| Crystal | Symmetry | Case | expt. | Theory | Remark | ω_max(Γ) [cm⁻¹] |
|---|---|---|---|---|---|---|
| SnSe2 | - | sheet | - | DFT-PBEsol | without LO-TO splitting | 258 |
| Sr2ScNbO6 | Amm2 | - | - | MACE-MPA-0 (machine-learned potential) | without LO-TO splitting | 764 |
| ordered Ca0.5Sr0.5TiO3 | P4/mmm | - | - | DFT-PBE | without LO-TO splitting | 755 |
| Ta2W2CN3 | P3m1 | - | - | MACE-MPA-0 (machine-learned potential) | without LO-TO splitting | 512 |
| InAlP2 | P-4m2 | -2% uniaxial strain along [001] | - | GFN1-xTB (tight binding) | without LO-TO splitting | 371 |
| wurtzite aluminium nitride | P63mc | -0.8% (0001) biaxial strain | AlN (F-43m): highest zone-centre phonon 646 cm⁻¹ (film, infrared spectroscopic ellipsometry) | SevenNet-l3i5 (machine-learned potential) | without LO-TO splitting | 736 |
| ordered ZnS0.5Te0.5 | R3m | +0.8% (0001) biaxial strain | - | PET-OMAD-S (machine-learned potential) | without LO-TO splitting | 294 |
| zinc-blende ZnS | F-43m | -1% uniaxial strain along [111] | unstrained ZnS (F-43m): highest zone-centre phonon 277.5 cm⁻¹ (16 K, Raman scattering) | Stillinger-Weber (force field) | without LO-TO splitting | 475 |
| wurtzite aluminum monophosphide | P63mc | - | - | GFN1-xTB (tight binding) | without LO-TO splitting | 372 |
| Ni3Cu3Sn2 | R-3m | - | - | MACE-MPA-0 (machine-learned potential) | without LO-TO splitting | 201 |
| Sc2InN3 | Immm | -2.4% uniaxial deformation along [100] | - | DFT-PBE | without LO-TO splitting | 554 |
| rock-salt sodium bromide | Fm-3m | - | NaBr (Fm-3m): highest zone-centre phonon 135 cm⁻¹ (film, far-infrared transmission) | DFT-PBEsol | without LO-TO splitting | 138 |
| VCoSi | F-43m | +1% uniaxial deformation along [001] | - | DFT-PBE | without LO-TO splitting | 358 |
| lithium indate (LiInO2) | R-3m | +0.75% uniaxial deformation along [0001] | - | PET-OMAD-S (machine-learned potential) | without LO-TO splitting | 470 |
| Ti5Nb | Pmm2 | - | - | PET-OMAD-S (machine-learned potential) | without LO-TO splitting | 218 |
| Sn2GePb | Pm | - | - | PET-OMAD-S (machine-learned potential) | without LO-TO splitting | 211 |